First-principles data

Q: What does r²SCAN give for Y6TeO12(0001) in #148?
A: The semilocal electron affinity is 2.82 eV and the semilocal ionisation energy is 6.51 eV.

Task: estimate the r2SCAN+rVV10 result for AgCdGaTe3(010) in #8.
Answer: semilocal electron affinity 4.60 eV and semilocal ionisation energy 4.90 eV

Task: estimate the r2SCAN+rVV10 result for BiBO3(100) in #14.
Answer: semilocal electron affinity 1.96 eV and semilocal ionisation energy 5.65 eV

Task: estimate the r2SCAN+rVV10 result for MgZrN2(10-14) in #166.
Answer: semilocal electron affinity 2.95 eV and semilocal ionisation energy 4.38 eV

Task: estimate the r2SCAN+rVV10 result for Lu2O2S(01-11) in #164.
Answer: semilocal electron affinity 2.25 eV and semilocal ionisation energy 5.73 eV

Task: estimate the r2SCAN+U+rVV10 result for the (100) surface of MgNiSiO4 in Pnma.
Answer: semilocal electron affinity 1.70 eV and semilocal ionisation energy 6.10 eV

Q: What does r2SCAN+rVV10 give for Cs2MnF8(001) in #62 (remark: the crystal distorts in a learned potential)?
A: The semilocal electron affinity is 7.43 eV and the semilocal ionisation energy is 8.16 eV.

Q: What does r2SCAN+rVV10 give for SrCo2F6(10-11) in #162 (remark: about 0.9 eV more on a face of like energy)?
A: The semilocal electron affinity is 3.45 eV and the semilocal ionisation energy is 5.28 eV.

Q: What does r2SCAN+rVV10 give for Sn4TeS3(110) in #31?
A: The semilocal electron affinity is 3.75 eV and the semilocal ionisation energy is 4.32 eV.

As measured, GeS (Pnma) has an electron affinity of 4.11 eV (photoemission ionisation energy minus band gap). As measured, GeS (orthorhombic (GeS-type, Pnma)) has an ionisation energy of 5.7 eV (photoemission).
Task: estimate the r2SCAN+rVV10 result for α-GeS(100).
Answer: semilocal electron affinity 3.67 eV and semilocal ionisation energy 4.97 eV

Task: estimate the r2SCAN+rVV10 result for the (01-1) surface of Rb2PbO2 in P-1.
Answer: semilocal electron affinity 1.18 eV and semilocal ionisation energy 3.31 eV

Q: What does r2SCAN+rVV10 give for Al(SO4)F(100) in #2?
A: The semilocal electron affinity is 3.38 eV and the semilocal ionisation energy is 10.80 eV.

Q: What does r²SCAN give for double perovskite Ba2InTaO6(100) (remark: from the mean of two faces 2.0 eV apart)?
A: The semilocal electron affinity is 0.39 eV and the semilocal ionisation energy is 5.22 eV.

Task: estimate the r2SCAN+rVV10 result for RbAg3Te2(001) in #12.
Answer: semilocal electron affinity 2.11 eV and semilocal ionisation energy 2.73 eV

In experiments on the (10-10) surface of GaN (P63mc), the electron affinity is 4.06 eV ((10-10) face, scanning tunnelling spectroscopy in vacuum). In experiments on GaN (P63mc), the ionisation energy is 7.5 eV (p-type; sum of electron affinity and band gap).
Q: What does r2SCAN+rVV10 give for wurtzite GaN(10-10) in #186?
A: The semilocal electron affinity is 3.69 eV and the semilocal ionisation energy is 6.01 eV.

Q: What does r²SCAN give for ZrGe2O6(10-11) in #162?
A: The semilocal electron affinity is 3.90 eV and the semilocal ionisation energy is 8.04 eV.

Q: What does r2SCAN+rVV10 give for matlockite-type SrBrF(001) in #129?
A: The semilocal electron affinity is 2.03 eV and the semilocal ionisation energy is 7.70 eV.

Task: estimate the r2SCAN+rVV10 result for Rb2MgO2(010) in #72 (remark: about 0.9 eV less on a face of like energy).
Answer: semilocal electron affinity -0.72 eV and semilocal ionisation energy 2.52 eV

Q: What does r2SCAN+rVV10 give for the (110) surface of RbClF in I4/mmm?
A: The semilocal electron affinity is 3.12 eV and the semilocal ionisation energy is 6.48 eV.

Q: What does r2SCAN+rVV10 give for Tl2PbMo2O8(0001) in #166 (remark: the crystal distorts in a learned potential)?
A: The semilocal electron affinity is 2.24 eV and the semilocal ionisation energy is 5.69 eV.

Q: What does r2SCAN+rVV10 give for MgGa2SnN4(110) in #121 (remark: from the mean of two faces 1.2 eV apart)?
A: The semilocal electron affinity is 4.18 eV and the semilocal ionisation energy is 5.82 eV.

Task: estimate the r2SCAN+rVV10 result for CoAsS(100) in #198.
Answer: semilocal electron affinity 4.56 eV and semilocal ionisation energy 5.70 eV

Task: estimate the r²SCAN result for orthorhombic BeSiN2(010).
Answer: semilocal electron affinity 1.24 eV and semilocal ionisation energy 7.05 eV

Task: estimate the r2SCAN+rVV10 result for CdZnSb2(001) in #19 (remark: about 0.3 eV less on a face of like energy).
Answer: semilocal electron affinity 4.09 eV and semilocal ionisation energy 4.34 eV

Q: What does r²SCAN give for pyrochlore Cd2Sb2O7(211)?
A: The semilocal electron affinity is 5.82 eV and the semilocal ionisation energy is 7.13 eV.

Q: What does r2SCAN+rVV10 give for Cu2CdSiTeSe3(001) in #8 (remark: from the mean of two faces 0.3 eV apart)?
A: The semilocal electron affinity is 4.04 eV and the semilocal ionisation energy is 4.75 eV.

Q: What does r2SCAN+rVV10 give for the (011) surface of Lu2Se2S in Immm?
A: The semilocal electron affinity is 4.61 eV and the semilocal ionisation energy is 5.80 eV.

Task: estimate the r2SCAN+rVV10 result for monazite LaCrO4(001).
Answer: semilocal electron affinity 4.80 eV and semilocal ionisation energy 5.11 eV

Q: What does r2SCAN+rVV10 give for Zn2GaPN4(102) in #82?
A: The semilocal electron affinity is 3.42 eV and the semilocal ionisation energy is 6.30 eV.

Q: What does r2SCAN+rVV10 give for Na2ZnBr4(100) in #62?
A: The semilocal electron affinity is 3.20 eV and the semilocal ionisation energy is 7.64 eV.

Task: estimate the r2SCAN+rVV10 result for ZnC2Se2O6F6(0001) in #148.
Answer: semilocal electron affinity 2.81 eV and semilocal ionisation energy 7.12 eV

Task: estimate the r²SCAN result for the (110) surface of ZnIn2GeN4 in I-42m (remark: from the mean of two faces 0.9 eV apart).
Answer: semilocal electron affinity 4.97 eV and semilocal ionisation energy 5.74 eV